Computed values

WMoS4, sheet by HSEsol → ionisation energy 6.32 eV
PdNiSi (P-62m), +4.5% uniaxial strain along [0001] by LDA → density of states within about 0.2 eV of the Fermi energy 0.271 states/eV per atom
cubic cesium lead tribromide (Pm-3m, cubic), under uniaxial strain of +1.6% in the [111] direction by PW91 → atomic volume 43.3 A^3/atom; vs measured: unstrained CsPbBr3 (Pm-3m): volume 40.45 Å³/atom (diffraction)
cubic SrRh2 (Fd-3m, cubic) by RPBE → atomic volume 20.1 A^3/atom
cubic tungstic oxide by PBEsol → bulk modulus 247 GPa; vs measured: WO3 (P21/c): bulk modulus 27 GPa
Ga4PAs2Sb (Cm) by r2SCAN → E_form -0.38 eV atom⁻¹
monoclinic Ag2In2Sb (Cm, monoclinic) by PET-OMAD-S (machine-learned potential) → min. optical phonon freq. at Γ (imag. as negative) 47.52 cm^-1
tetragonal PbTiO3 (P4mm), +1% biaxial strain in the (001) plane, other dimensions held by PBE → min. optical phonon freq. at Γ (imag. as negative) 92.17 cm^-1, mean high-frequency relative permittivity 6.049, isotropically averaged refractive index n(λ → ∞) 2.459, double refraction (ne − no) -0.067; vs measured: unstrained PbTiO3 (P4mm): electronic permittivity 7 (300 K), refractive index 2.668 (ceramic, at 633 nm)
rhombohedral MgZnSi2O6 (R3, rhombohedral), under uniaxial strain of -2.4% in the [11-20] direction by PBEsol → theoretical direct band gap 4.748 eV
trigonal TaSiCSn (P3m1, trigonal) by PBEsol → length of lattice vector a 3.143 Å, cell length c 23.05 Å, calculated density 8.580 g/cc, mean nearest-neighbour (NN) spacing 2.176 Å, shortest Si–neighbor distance in the first coordination shell 1.778 Å, maximum distance from Si to its first-shell neighbors 1.926 Å
Sn3S2Se4 (C2/m), C2/m order with 44% unlike pairs by LDA (remark: doubtful: it includes the strain energy of another functional's geometry) → E_form -0.39 eV atom⁻¹
hexagonal zinc silicon nitride (ZnSiN2) (P-6m2, hexagonal) by PBE+D3(BJ) → density of states within about 0.2 eV of the Fermi energy 0.271 states/eV per atom, ⟨vF⟩ 5.059 10⁵ m/s
Ga7N3As3Sb (R3m) by PBE → density of states within about 0.4 eV of the Fermi energy 0.162 states/eV per atom
VMn2Al (P4/mmm) by PBE (remark: doubtful) → magnetic moment per atom 0.50 μB per atom; vs measured: VMn2Al (Heusler): saturation moment per atom 0.485 μB
rhombohedral SrCaSTe (R3m, rhombohedral), under uniaxial strain of -1% in the [0001] direction by HSE06@PBE → theoretical direct band gap 3.251 eV
zincblende indium bismuthide by PBEsol → atomic volume 38.0 A^3/atom; vs measured: InBi (P4/nmm): volume 29.88 Å³/atom (diffraction)